| Crystal | Space group | System | Functional | Remark | Result | expt. |
|---|---|---|---|---|---|---|
| Sc3Se2O2 | C2/m | - | r2SCAN+D3(BJ) | - | cell volume per atom 16.3 Å3/atom | - |
| alpha-HgS | - | - | DD-RSH-CAM | - | computed VBM–CBM gap 2.07 eV | band gap 2.1 eV (red form) |
| GaIn2NaI4 | P2/m | +0.75% uniaxial deformation along [001] | GGA-PBEsol | - | min. optical phonon freq. at Γ (imag. as negative) 22.50 cm^-1 | - |
| CuLi4PBrCl | Imm2 | - | PET-OMat-S (machine-learned potential) | - | ΔHf -1.04 eV/atom | - |
| Zn2BeGe3As6 | C2 | - | HSEsol | - | cell volume per atom 21.1 Å3/atom | - |
| Mo | Im-3m | -0.8% biaxial strain in the (110) plane | GGA-PBEsol | - | cell volume per atom 15.2 Å3/atom | unstrained Mo (Im-3m): volume 15.57 Å³/atom (diffraction) |
| AuZrGe2 | P4/nmm | - | HSE | doubtful: the k-mesh, or the interpolation on it, may be too coarse | average DOS within approximately ±0.2 eV of the Fermi level 0.415 states/eV per atom | - |
| ordered AgIn0.5Ga0.5Te0.5Se1.5 | P1 | - | HSE | - | computed VBM–CBM gap 1.13 eV | - |
| HgAg2SiS3Te | Cm | - | optB86b-vdW | - | computed VBM–CBM gap 0.17 eV | - |
| GeS2 | I-42d | (110) in-plane biaxial strain of -1.2% | r²SCAN | - | min. optical phonon freq. at Γ (imag. as negative) 101.0 cm^-1 | - |
| NaAg3SiSe4 | P-43m | - | SCAN | - | ΔHf -0.30 eV/atom | - |
| PdCaBr5 | C2/c | - | r2SCAN+SOC | - | average DOS within approximately ±0.4 eV of the Fermi level 0.129 states/eV per atom | - |
| MgBa2O3 | Immm | - | GGA-PBEsol | - | ΔHf -2.44 eV/atom | - |
| Zr3SeS2 | R32 | - | OFR2 | - | cell volume per atom 18.3 Å3/atom | - |
| Ta2Ba3O8 | R-3m | - | r²SCAN | - | cell volume per atom 17.5 Å3/atom | - |
| Sn2Cu2Co | P-6m2 | - | HSE12s | - | average DOS within approximately ±0.2 eV of the Fermi level 0.295 states/eV per atom | - |